Q: What does r²SCAN+D3(BJ)-ATM give for substitutional Pt on the Na site in rhombohedral NaAg2BiBr6 in R3, no. 146 (on 1 of 4 sublattice sites)?
A: The calculated largest E_g near the Fermi energy is 0.273 eV and the calculated HOMO-LUMO gap is 0.000 eV.

Q: What does HSE give for P substituting for S in Ag2Cu2TiS4 in I-42m (1 in 16)?
A: The calculated largest E_g near the Fermi energy is 1.590 eV, the calculated HOMO-LUMO gap is 0.478 eV, the net magnetic moment of the simulation cell (spin only) is 1 Bohr magnetons and the largest local spin magnetic moment μ_spin is 0.202 Bohr magnetons.

Task: estimate the HSE06+D3 result for substitutional Co on the In site in beta-indium(II) selenide in P63/mmc, no. 194 (on 1 of 16 sublattice sites).
Answer: calculated largest E_g near the Fermi energy 0.616 eV, calculated HOMO-LUMO gap 0.319 eV, net magnetic moment of the simulation cell (spin only) 2 Bohr magnetons and largest local spin magnetic moment μ_spin 2.430 Bohr magnetons
As measured, undoped InSe (P63/mmc) has a band gap of 1.34 eV (single crystal, 17 K, optical absorption edge).

Q: What does r²SCAN+rVV10 give for substitutional Hg on the Ga site in hexagonal YGaO3 in P63cm, no. 185 (on 1 of 6 sublattice sites)?
A: The calculated largest E_g near the Fermi energy is 2.677 eV and the calculated HOMO-LUMO gap is 0.429 eV.

Task: estimate the HSE result for SnHg3Se4 in I-42m.
Answer: calculated largest E_g near the Fermi energy 0.731 eV and calculated HOMO-LUMO gap 0.731 eV

Task: estimate the DD-r²SCANH result for S substituting for Br (3-fold site) in KBr2Cl in Cm (1 in 16) (remark: doubtful).
Answer: calculated largest E_g near the Fermi energy 3.438 eV

Task: estimate the HSE result for substitutional Ge on the P site (site 1 of 2) in orthorhombic ordered GaP0.5As0.25Sb0.25 in P2221, no. 17 (on 1 of 8 sublattice sites) (remark: doubtful).
Answer: calculated largest E_g near the Fermi energy 0.496 eV and net magnetic moment of the simulation cell (spin only) 1 Bohr magnetons

Task: estimate the HSE06+D3(BJ) result for a neutral Se vacancy (site 2 of 2) in ZrSe2 in P63/mmc (36-atom cell).
Answer: calculated largest E_g near the Fermi energy 0.375 eV and calculated HOMO-LUMO gap 0.000 eV
In the lab, undoped ZrSe2 (P-3m1) shows a band gap of 1.12 eV (single crystal, optical absorption).